Calculations on scheelite-type WPbO4 in I41/a, tetragonal with r2SCANh yield a volume per atom of 15.0 A^3/atom. When it is measured, the volume is 14.81 Å³/atom (290 K, diffraction).

With PBE, we obtain for intermetallic HfTi2Ni9 in R3m, rhombohedral a volume per atom of 12.2 A^3/atom.

With r2SCAN+U+rVV10, we obtain for Mn4AsCl5 in P2/m, monoclinic a volume per atom of 28.3 A^3/atom.

Calculations on lithium copper indium telluride (LiCuIn2Te4) in I-4, tetragonal with r2SCAN+rVV10 yield a volume per atom of 31.1 A^3/atom.

Calculations on thallium mercury sulfide (Tl2Hg3S4) in C2/c, monoclinic with PBEsol yield a volume per atom of 25.1 A^3/atom. In experiments on it, the volume is 25.07 Å³/atom (293 K, diffraction).

With r2SCAN+rVV10, we obtain for cesium lithium gold telluride (CsLiAu2Te2) in Cccm, orthorhombic a volume per atom of 31.2 A^3/atom.

Calculations on erbium chloride (ErCl3) in Cmcm, orthorhombic with vdW-DF3-opt2 yield a volume per atom of 22.9 A^3/atom.

Calculations on lanthanum copper cadmium arsenide (LaCuCdAs2) in P3m1, trigonal with r²SCAN yield a volume per atom of 23.3 A^3/atom.